Computed values

1. PtCo4Rh2 [R3m, no. 160]: DFT (r2SCAN) magnetic moment 1.35 μB per atom
2. Fe6Ge2P [P-62m, no. 189], (10-10) face, 5.5 Å film: DFT-PBEsol surface energy 2.05 J/m²
3. ZnBeTe2 [Cm, no. 8], (010) face, 4.1 Å film: hybrid DFT (HSE06) computed band gap 3.41 eV
4. Bi4Ca4RbKCs2 [I4mm, no. 107]: DFT-PBEsol (remark: doubtful) hole mass (harmonic mean over directions) 3.948 m_e
5. PtZr6Ge2 [P31m, no. 157], neutral vacancy on the zirconium sublattice (4-fold site), 27-atom cell, from the pure elements: DFT-PBEsol formation energy 2.56 eV
6. Zn2CdS3 [Cc, no. 9], (010) face, 11.7 Å film: hybrid DFT (HSE06) ionization energy 6.62 eV
7. CoZr6Si2 [P31m, no. 157], neutral vacancy on the silicon sublattice, 27-atom cell: DFT-PBEsol density of states within about 0.4 eV of the Fermi level 1.068 states/eV per atom
8. ZrIn2F6 [P-3m1, no. 164]: rVV10 shear modulus (Hill average) 8.38 GPa, Young's modulus (Hill average) 22.21 GPa, elastic constant C11 31.50 GPa, elastic constant C12 24.04 GPa
9. CrTi2Zr2N5 [R3m, no. 160], neutral vacancy on the titanium sublattice (site 1 of 2), 40-atom cell, from the pure elements: DFT (r2SCAN) formation energy 3.53 eV
10. Sn4AgSb5 [I4/mmm, no. 139], (100) face, 8.5 Å film: DFT-PBEsol (remark: doubtful: this method may have relaxed the cell to another structure than the given one) surface energy 0.41 J/m²
11. TiW2SiC4 [P3m1, no. 156], (11-20) face, 6.4 Å film: DFT (r2SCAN) (remark: doubtful: the cells may differ in a second way, such as a distortion that only some of them made, so their differences needn't come from the stated change) density of states within about 0.2 eV of the Fermi level 0.270 states/eV per atom
12. GaScY6N8 [R-3m, no. 166], neutral native yttrium interstitial, 48-atom cell: DFT-PBEsol computed widest gap near the Fermi level 0.338 eV, computed gap between filled and empty levels 0.000 eV
13. AgIr2Mg3, film with its surfaces parallel to the (110) planes, about 11 Å thick (on the ordered crystal's own axes): hybrid DFT (HSE06) density of states within about 0.2 eV of the Fermi level 0.260 states/eV per atom
14. geikielite (magnesium metatitanate), tellurium substituting for magnesium, 1 in 8: r²SCAN+rVV10 computed widest gap near the Fermi level 2.223 eV, computed gap between filled and empty levels 0.117 eV; vs experiment: undoped MgTiO3 (geikielite, R-3): band gap = 3.7 eV
15. GaZnAg [I4mm, no. 107]: DFT (r2SCAN) density of states within about 0.2 eV of the Fermi level 0.211 states/eV per atom, mean Fermi velocity 13.30 10⁵ m/s
16. CuPS3 [P4_2/mnm, no. 136]: DFT (r2SCAN) lattice constant a 5.318 Å, lattice constant c 14.91 Å; vs experiment: a = 5.256, c = 15.066 Å (X-ray diffraction)
17. NiRuGeSi [P2_1, no. 4], (100) face, 4.6 Å film: PET-OMat-S (machine-learned potential) surface energy 1.76 J/m²
18. Zr4Mg3 [I4/mmm, no. 139], (001) face, 16.9 Å film: hybrid DFT (HSE06) density of states within about 0.2 eV of the Fermi level 0.907 states/eV per atom
19. SnBa3O [Imma, no. 74]: DFT-PBEsol formation energy -1.50 eV per atom
20. zirconium(IV) nitride [R-3m, no. 166], phosphorus substituting for nitrogen (3-fold site), 1 in 28: DFT-PBEsol substitution energy 1.94 eV
21. Ag2Au3Sr [P6/mmm, no. 191], neutral vacancy on the strontium sublattice, 36-atom cell: DFT (r2SCAN) mean outward shift of the defect site's first shell of neighbours -0.034 Å, largest shift of a host atom 0.259 Å
22. B8P2As2BiSb3 [Pm, no. 6]: PET-OMAD-S (machine-learned potential) bulk modulus 118 GPa
23. ZnMgHg2Cd4Te8 [P1, no. 1]: r²SCANh computed band gap 1.34 eV
24. Mo2CuYO8 [P-1, no. 2]: evGW0@r²SCAN (remark: doubtful: the cell's symmetry or starting geometry may have kept it from a lower structure) computed band gap 1.73 eV
25. Sn8As6SeS [Immm, no. 71]: hybrid DFT (HSE06) (remark: doubtful: it includes the strain energy of another functional's geometry) energy of mixing from Sn4As3S and Sn4As3Se in the Cmmm structure 1.010 meV/atom
26. Ni3Mg2B [R-3m, no. 166], gold substituting for nickel, 1 in 12: DFT (r2SCAN) lattice constant a 4.881 Å, lattice constant c 10.33 Å, mean distance from the doped site to its 12 nearest neighbours 2.615 Å, change in volume per atom 3.330 %
27. La3As2S [Immm, no. 71]: PET-OMat-S (machine-learned potential) formation energy -1.80 eV per atom
28. Ni3FeB2 [Fmm2, no. 42]: DFT-PBEsol volume 8.5 Å³ per atom
29. Bi2BaF12 [P-1, no. 2], two-dimensional (2D) nanosheet, 1 layer: r²SCAN+D4 electron affinity 7.33 eV
30. orthorhombic calcium zirconium oxide [Pnma, no. 62], (001) face, 11.1 Å film: hybrid DFT (HSE06) electron affinity 1.43 eV
31. Cu3Ca [R-3m, no. 166]: optB88-vdW volume 18.2 Å³ per atom
32. AuNbZr2 [P4/mmm, no. 123], (110) face, 9.7 Å film: r²SCAN+SOC work function 4.06 eV